First-principles data

crystal & space group & case & theory & remark & result & experiment \\
\hline
SnCuPF & P4/mmm & neutral Sn on the Cu site, 32-atom supercell, referenced to the pure elements & DFT (r2SCAN) & doubtful: it includes the strain energy of another functional's geometry & formation energy 0.70 eV & - \\
graphite (C) & P63/mmc & sheet, 3 layers & DFT (LDA) & - & work function 4.67 eV & C (P63/mmc): work function 4.8 eV (film, 7 layers, Kelvin probe force microscopy in ultra-high vacuum) \\
LiC & Immm & (001) biaxial strain, ε$_∥$ = -1.2% & DFT (PBEsol) & - & lattice constant a 3.530 Å; lattice constant b 4.750 Å; lattice constant c 5.330 Å & LiC (Immm): a = 3.656, b = 4.834, c = 5.442 Å (single crystal, powder X-ray diffraction, on the paper's own axes) \\
M'-type YTaO$_4$ & - & neutral Ta-site vacancy, 24-site supercell & WC & doubtful & net spin moment of the cell 5 μB & - \\
WAl12 & Im-3 & Ge substituting for Al, 1 in 24 & optB86b-vdW & - & density of states within about 0.4 eV of the Fermi level 0.309 states/eV per atom & - \\
AgH & P3m1 & neutral Ag-site vacancy, 36-site supercell & DFT (PBEsol) & - & mean outward shift of the defect site's first shell of neighbours -0.083 Å; largest shift of a host atom 0.176 Å & - \\
α-SnO & P4/nmm & nanosheet, 1-layer & r²SCAN+D3(BJ) & - & theoretical band gap 3.39 eV & SnO (P4/nmm): optical gap 4.2 eV (nanostructure, 1 layer, electron energy-loss onset) \\
LaYAuCuO$_4$ & P$\bar{6}$m2 & - & HSE03 & - & theoretical widest gap near the Fermi level 3.313 eV; theoretical gap between filled and empty levels 3.313 eV & - \\
MnFePdNiPt4 & Amm2 & - & DFT (PBE) & - & volume 14.4 Å³ per atom & - \\
CsCl-type RhAl & - & - & DFT (PBE) & - & density of states within about 0.4 eV of the Fermi level 0.303 states/eV per atom & - \\
Co2CuAuIn3Al3 & Pm & - & PET-OMat-S (machine-learned potential) & - & bulk modulus 96 GPa & - \\
MnPd$_2$Li & Fm$\bar{3}$m & neutral Pd-site vacancy, 32-site supercell & DFT (PBEsol) & - & mean outward shift of the defect site's first shell of neighbours -0.077 Å; largest shift of a host atom 0.096 Å & - \\
BN & - & nanosheet & HSE06@PBE & - & ionization energy 6.62 eV & - \\
WGeSi & Amm2 & neutral Ge-site vacancy (next to 2 Ge, 3 Si and 5 W), 24-atom supercell, referenced to the pure elements & DFT (PBE) & doubtful: it includes the strain energy of another functional's geometry & formation energy 1.30 eV & - \\
ordered In$_{0.75}$Ga$_{0.25}$P$_{0.125}$As$_{0.875}$ & Pm & Ge substituting for As (site 2 of 7), 1 out of 14 & DFT (r2SCAN) & - & substitution energy 1.47 eV & - \\
ZnS & Cm & neutral S vacancy (site 5 of 5), 30-atom cell, S-rich & SevenNet-l3i5 (machine-learned potential) & - & formation energy 3.95 eV & - \\
Co$_3$Cu$_3$Cd$_2$N$_2$ & P$\bar{4}$m2 & - & MACE-MPA-0 (machine-learned potential) & - & elastic constant C44 48.81 GPa & - \\
half-Heusler MgAuSn & F-43m & neutral Mg vacancy, 24-atom cell & DFT (PBEsol) & doubtful & density of states within about 0.4 eV of the Fermi level 0.375 states/eV per atom & - \\
ordered In$_{0.4}$Al$_{0.6}$Sb & Imm2 & - & PET-MAD-S 1.6 (machine-learned potential) & - & shear modulus (Hill average) 24.09 GPa; Young's modulus (Hill average) 61.80 GPa; highest zone-centre vibration of the computed cell 316.4 cm⁻¹; Poisson's ratio (Hill average) 0.283; Vickers hardness (empirical estimate) 3.637 GPa; longitudinal speed of sound in a polycrystal 4.055 km/s & - \\
In$_4$Ga$_2$Se$_5$S & - & neutral Ga on the In site (site 2 of 4) in a sheet, 36-site supercell & DFT (PBEsol) & doubtful & electron affinity 4.30 eV & - \\
Mn$_3$Ir & - & thin film exposing the (0001) face, thickness ≈ 8 Å, Mg substituted for the outermost Mn & PW91 & - & density of states within about 0.2 eV of the Fermi level 0.908 states/eV per atom & - \\
MnP-type PtGe & - & - & DFT (PBE) & - & density of states within about 0.2 eV of the Fermi level 0.247 states/eV per atom & - \\
HfZrTiN$_3$ & P3m1 & (0001) biaxial strain, ε$_∥$ = +3% & DFT (PBE) & - & density of states within about 0.4 eV of the Fermi level 0.367 states/eV per atom & - \\
Ga$_2$AlP$_3$ & P3m1 & neutral Al-site vacancy, 24-atom supercell, referenced to the pure elements & PET-OMat-S (machine-learned potential) & - & formation energy 4.75 eV & - \\
HfVO$_4$ & Cmmm & (010) surface, 9.9-Å-thick slab & DFT (PBEsol) & - & work function 4.92 eV & - \\
SnSTe & P3m1 & - & WC & - & density of states within about 0.2 eV of the Fermi level 0.325 states/eV per atom & - \\
SnSSe & P2/m & nanosheet, 2 monolayers & PBE+D3(BJ) & - & ionization energy 6.09 eV & - \\
rock salt ScP & Fm$\bar{3}$m & - & DFT (PBEsol) & - & formation energy -1.56 eV per atom & formation enthalpy -343 kJ/mol, or -1.78 eV/atom (298 K, Knudsen effusion at 1767-2209 K) \\
Mg2CdZnO4 & Pmm2 & neutral O vacancy (site 2 of 4), 32-atom cell & hybrid DFT (HSE06) & - & theoretical widest gap near the Fermi level 3.015 eV; theoretical gap between filled and empty levels 3.015 eV & - \\
ordered Cd$_{0.5}$Zn$_{0.5}$Se & R3m & - & Stillinger-Weber (force field) & - & volume 25.1 Å³ per atom & - \\
NbZrS2Te2 & P2/m & sheet, 1 layer & r²SCAN+rVV10 & - & work function 4.88 eV & - \\
BiAsO$_4$ & I4$_1$/a & - & RPBE & - & theoretical band gap 2.72 eV & - \\